Benchmark for cubic Sc2O3 (Ia-3)

Band gap. Calculations give 4.44 eV with r²SCAN, 4.43 eV with r2SCAN with spin-orbit coupling, on the r2SCAN structure, 5.69 eV with HSE06, 3.89 eV with optB86b-vdW, 5.38 eV with r2SCANh, on the r2SCAN structure, 6.48 eV with GW (G0W0 from r2SCAN), 6.34 eV with G0W0 from PBE, on the r2SCAN structure, 6.45 eV with PBE0, on the r2SCAN structure, 3.87 eV with PBE, 6.47 eV with PBE0, 3.77 eV with LDA, 4.29 eV with HLE17, on the r2SCAN structure, 6.45 eV with an optimally tuned hybrid and 6.62 eV with HISS, on the r2SCAN structure. Measurements give 6.3 eV, 6.0 eV (cubic), 5.7 eV and 5.65 eV (optical gap, polycrystal, Tauc analysis of the UV absorption edge).

Bulk modulus. Calculations give 176 GPa with optB86b-vdW, 167 GPa with PBE, 172 GPa with revPBE+D3, 177 GPa with vdW-DF3-opt2, 183 GPa with HSE06, 185 GPa with r2SCAN+D4, 180 GPa with MS2, 179 GPa with PBEsol, 174 GPa with PBE+D3, 182 GPa with r²SCAN, 186 GPa with r2SCAN+D3, 184 GPa with PBE0, 176 GPa with B3LYP and 194 GPa with LDA. Experiment gives 189 GPa (powder, equation of state), 198 GPa (single crystal, equation of state) and 188 GPa (isothermal).

Volume. Calculations give 11.39 Å³/atom with LDA, 11.88 Å³/atom with optB86b-vdW, 11.88 Å³/atom with PET-MAD-S 1.6 (machine-learned potential), 11.85 Å³/atom with PBE0, 11.58 Å³/atom with HSE06+D3, 12.11 Å³/atom with PBE, 12.04 Å³/atom with rigid-ion Morse (force field), 12.34 Å³/atom with revPBE, 11.89 Å³/atom with r²SCAN, 11.8 Å³/atom with r2SCAN+D4, 11.85 Å³/atom with HSE06, 12.19 Å³/atom with rVV10, 11.83 Å³/atom with r2SCANh and 11.72 Å³/atom with PBEsol. Measurements give 11.96 Å³/atom (diffraction).

Highest zone-center phonon (calculated without LO-TO splitting). Calculations give 667 cm⁻¹ with r²SCAN, 691 cm⁻¹ with r2SCAN0, 647.5 cm⁻¹ with PET-MAD-S 1.6 (machine-learned potential) and 654.7 cm⁻¹ with PBEsol. Experiment gives 669 cm⁻¹ (powder, Raman).

Formation energy. Calculations give -3.619 eV/atom with revTPSS, -3.77 eV/atom with optB86b-vdW, -3.751 eV/atom with PBE0, -3.712 eV/atom with MACE-MPA-0 (machine-learned potential), -3.865 eV/atom with optB88-vdW, -3.857 eV/atom with r²SCAN, -3.713 eV/atom with vdW-DF-cx, -3.654 eV/atom with PBEsol, -3.364 eV/atom with RPBE, -3.709 eV/atom with BLYP, -3.692 eV/atom with MS2, -3.931 eV/atom with LDA, -3.551 eV/atom with PBE and -3.736 eV/atom with HSE06. Experiment gives -1910.6 kJ/mol, or -3.9604 eV/atom (formation enthalpy), -1909 kJ/mol, or -3.957 eV/atom (formation enthalpy, C-type (bcc), 298.15 K) and -1908 kJ/mol, or -3.9557 eV/atom (formation enthalpy).

Shear modulus. Calculations give 83.3 GPa with PBEsol, 87.6 GPa with LDA, 89.5 GPa with r2SCANh, 83 GPa with AM05, 78.6 GPa with vdW-DF2, 91 GPa with HSE06+D3, 82 GPa with rev-vdW-DF2, 80 GPa with PBE, 89.4 GPa with PBE0, 87 GPa with r²SCAN, 82.6 GPa with vdW-DF3-opt2, 89.3 GPa with HSE06, 87.5 GPa with r2SCAN+D3 and 80 GPa with revPBE+D3. Measurements give 90.52 GPa (sonic resonance), 90.5 GPa (on a polycrystal) and 90 GPa (cubic, 293 K).

Density. Calculations give 3.89 g/cm³ with r2SCAN0, 3.88 g/cm³ with r2SCAN+rVV10, 3.783 g/cm³ with PBE, 3.87 g/cm³ with r2SCANh, 3.85 g/cm³ with r²SCAN, 3.86 g/cm³ with PBE0, 3.85 g/cm³ with r2SCAN+U, 3.86 g/cm³ with HSE06 and 3.907 g/cm³ with PBEsol. Measurements give 3.864 g/cm³ (powder, given as specific gravity), 3.9 g/cm³, 3.86 g/cm³ (cubic, 293 K) and 3.841 g/cm³ (cubic, theoretical density).

Cohesive energy. Calculations give 7.31 eV/atom with r2SCAN+rVV10 and 7.17 eV/atom with r²SCAN. In the lab it is 7.03 eV per atom (with the zero-point motion left in, extrapolated to 0 K, from enthalpies of formation and atomisation) and 7.07 eV per atom (heats of formation).